DFT results

Within r²SCAN, Pt2 Ta1 (space group I4/mmm) is found to have an average volume per atom of 16.2 A^3/atom. When Pt2 Ta1 (Cmcm) is measured, the volume is 15.90 Å³/atom (diffraction).
Bi3 Sr2 (space group Immm) was studied in HSE, where its electronic density of states near the Fermi level (within about 0.2 eV) equals 0.371 states/eV per atom.
Within HSE, ordered MgHf0.5Zr0.5Rh2 (space group P4/mmm) (remark: doubtful: it includes the strain energy of another functional's geometry) is found to have a formation energy of -1.04 eV atom⁻¹.
Within vdW-DF3-opt1, alpha-Bi2O3 (space group P21/c) (at a pressure of 15 GPa) is found to have a theoretical E_g^dir of 2.277 eV. As measured, Bi2O3 (β, tetragonal, P-421c) at ambient pressure has a band gap of 2.58 eV.
Ba2 H8 Pd1 Pt1 (space group C2/m) was studied in BLYP, where its average electron effective mass equals 0.39 m₀.
Within r²SCAN, Cu1 La1 Sb1 (space group P-6m2) (at the lattice parameters of LaPtSb) (remark: without LO-TO splitting) is found to have a highest-frequency Γ mode without LO–TO splitting of 173 1/cm.
In1 Ni1 Rh1 Y1 (space group Imm2) was studied in r2SCAN+rVV10, where its theoretical band gap equals 0.00 eV.
Within MACE-MPA-0 (machine-learned potential), ordered Ti0.75Hf0.25Al2 (space group P3m1) (remark: without LO-TO splitting) is found to have a highest-frequency Γ mode without LO–TO splitting of 483 1/cm.
Pb2 Se2 Sn1 Te1 (space group P-3m1) ((10-10) biaxial strain, ε = +1.5%) was studied in GGA-PBEsol, where its average volume per atom equals 29.7 A^3/atom.
Hg1 Mn1 O2 Se2 Sr2 (space group Cm) was studied in PET-OMat-S (machine-learned potential), where its elastic-constant Debye temperature T_D equals 225.3 K.
Au1 Mg6 Zn1 (space group I4/mmm) was studied in PET-OMat-S (machine-learned potential), where its average volume per atom equals 20.4 A^3/atom.
Cu1 Mg1 Rb1 Se2 (space group Cmme) was studied in r2SCAN+SOC, where its theoretical band gap equals 2.49 eV.
Within GGA-PBEsol, Ag2 Ba1 F8 (space group I422) is found to have an average volume per atom of 17.7 A^3/atom.
Ba2 Ga1 Te4 (space group P21/m) was studied in GGA-PBEsol, where its polycrystalline shear wave velocity equals 1.576 km/s and its elastic-constant Debye temperature T_D equals 159.6 K.
Au1 Hg1 Rb1 S2 (space group Cmme) was studied in MACE-MPA-0 (machine-learned potential), where its average volume per atom equals 30.3 A^3/atom.
Within PET-MAD-S 1.6 (machine-learned potential), ordered Mg3Si0.5Sn0.5 (space group Amm2) is found to have an average volume per atom of 21.2 A^3/atom.
Within MACE-MPA-0 (machine-learned potential), CaPdAg4 (space group F-43m) is found to have an average volume per atom of 20.2 A^3/atom.
Ba2SrSeO6 (space group Fm-3m) was studied in PET-OMAD-S (machine-learned potential), where its average volume per atom equals 14.5 A^3/atom.
As3 B6 P1 Sb2 (space group P3m1) was studied in HSE, where its theoretical E_g^dir equals 1.909 eV.
S1 Sc1 (space group P-6m2) was studied in PET-OMAD-S (machine-learned potential), where its elastic stiffness coefficient c44 equals 70.59 GPa, its isotropic Poisson ratio (VRH) equals 0.222, its aggregate compressional wave velocity V_P equals 7.122 km/s, its polycrystalline shear wave velocity equals 4.258 km/s and its elastic-constant Debye temperature T_D equals 541.5 K.
Within HISS+SOC, Au1 H5 Rb2 (space group I4mm) ((001) biaxial strain, ε = +3.6%) is found to have a lowest Γ-point phonon frequency excluding acoustic modes (imaginary reported as negative) of 58.75 1/cm.
Within HSE, FeB-type HfSi (at a pressure of 7.5 GPa) is found to have a lowest Γ-point phonon frequency excluding acoustic modes (imaginary reported as negative) of 121.7 1/cm.
Within r²SCAN, ScGaN2 (space group R-3m) (-2% uniaxial strain along [0001]) is found to have an average volume per atom of 10.3 A^3/atom.
Within AM05, ordered Sn0.5Ge0.2Si0.3 (space group R3m) is found to have an electronic density of states near the Fermi level (within about 0.2 eV) of 0.178 states/eV per atom.
Within MACE-MPA-0 (machine-learned potential), C6 Mo3 Si2 Ti1 (space group P3m1) (uniaxial strain ε = -0.75% along [0001]) (remark: without LO-TO splitting) is found to have a highest-frequency Γ mode without LO–TO splitting of 655 1/cm.
In1 N1 Ti1 Y2 (space group P4/mmm) was studied in TM, where its formation energy equals -1.00 eV atom⁻¹.
Within GGA-PBEsol, Au1 Cu1 Zr2 (space group I4/mmm) is found to have an elastic stiffness coefficient c13 of 129.0 GPa, an elastic stiffness coefficient c33 of 202.1 GPa, an elastic stiffness coefficient c44 of 74.95 GPa, a Drude plasma frequency for light polarized along c of 5.865 eV, a (ρλ)_avg over directions of 6.364 10⁻¹⁶ Ω m² and a ρλ perpendicular to the c-axis of 5.652 10⁻¹⁶ Ω m².
Within r²SCAN, ordered Hg0.5Zn0.5S (space group Cm) is found to have a m_h* (harmonic average over directions) of 0.269 m₀.
Within HSE, ordered Ta0.25Nb0.75Mo (space group Pmmm) (+1.6% axial strain along [010] at fixed cross-section) is found to have an electronic density of states near the Fermi level (within about 0.2 eV) of 0.566 states/eV per atom, a strain energy E_s of 3.701 meV/atom and a uniaxial stress (tension positive) of 4.739 GPa.
Ag1 F2 (space group P21/c) (+1% (001) biaxial strain, out-of-plane dimension fixed) was studied in HSE (remark: without LO-TO splitting), where its highest-frequency Γ mode without LO–TO splitting equals 471 1/cm.
ordered Ga2.5Al0.5NAs2 (space group P3m1) was studied in PET-OMat-S (machine-learned potential), where its lowest Γ-point phonon frequency excluding acoustic modes (imaginary reported as negative) equals 38.46 1/cm.
Co3 Sc2 Zr1 (space group P4/mmm) was studied in r²SCAN, where its cell length a equals 3.166 angstrom, its unit cell dimension c equals 9.509 angstrom, its volumetric mass density equals 6.236 g/cc, its average distance from each atom to its closest neighbor equals 2.722 angstrom and its average distance between Zr and its 8 nearest neighbours equals 2.718 angstrom.